Simulation summary

Al8 Os1 Ru3 (space group Immm) / PET-OMAD-S (machine-learned potential) / incompressibility: 171 GPa
HfMoN (space group P3m1) / PBEsol / incompressibility: 239 GPa
SnSi5 (space group I-4m2) / GFN1-xTB (tight binding) / incompressibility: 81 GPa
Cu2 Ir1 Ta1 (space group P4/mmm) / PET-OMAD-S (machine-learned potential) / incompressibility: 229 GPa
Li2IrGa (space group F-43m) / PET-OMAD-S (machine-learned potential) / incompressibility: 102 GPa
Al1 H1 Si1 Sr1 (space group P3m1) / PBEsol / incompressibility: 55 GPa
Bi2 Cd1 Mg2 (space group P-3m1) / PET-MAD-S 1.6 (machine-learned potential) / incompressibility: 42 GPa
Nb1 V3 (space group Fm-3m) / PBEsol / incompressibility: 189 GPa
SiGe7 (space group P-43m) / PBEsol / incompressibility: 71 GPa
NaBi (space group P4/mmm) / PET-OMAD-S (machine-learned potential) / incompressibility: 30 GPa
Cu3 Ni3 Sn2 (space group P-6m2) / MACE-MPA-0 (machine-learned potential) / incompressibility: 129 GPa
C2 V1 W1 (space group P-6m2) / PET-OMAD-S (machine-learned potential) / incompressibility: 276 GPa
IrRhAl2 (space group P4/mmm), 1 + 1 superlattice / PET-OMat-S (machine-learned potential) / incompressibility: 208 GPa
wurtzite ZnO (space group P63mc), +2.25% uniaxial strain along [0001] / PBEsol / incompressibility: 142 GPa [measured: unstrained ZnO (zincite, P63mc): bulk modulus = 143.5 GPa (single crystal, 298 K, adiabatic)]
CuIr (space group P4/mmm) / PBEsol / incompressibility: 260 GPa
B2 RhAl (space group Pm-3m), at 1.5 GPa / PET-OMAD-S (machine-learned potential) / incompressibility: 197 GPa
Al2 As2 In1 Sb1 (space group I-4m2) / PBEsol / incompressibility: 60 GPa
Hf1 N2 Nb1 (space group P-6m2) / PBEsol / incompressibility: 292 GPa
Ni<sub>3</sub>Si (trinickel silicide) (space group Pm-3m) / PBEsol / incompressibility: 239 GPa
B1 Ga1 P2 (space group P-4m2) / PBEsol / incompressibility: 117 GPa
Ge3C (space group P-4m2) / PBE / incompressibility: 92 GPa
diamond cubic tin, -2.4% uniaxial strain along [110] / PBEsol / incompressibility: 45 GPa [measured: unstrained Sn (Fd-3m): bulk modulus = 42.5 GPa (semiconducting form)]
F3 I1 Na4 (space group Pm-3m) / PBEsol / incompressibility: 27 GPa
RbN3 (space group R-3m) / PBEsol / incompressibility: 16 GPa [measured: RbN3 (I4/mcm): bulk modulus = 18.4 GPa (295 K, in-situ high-pressure X-ray diffraction)]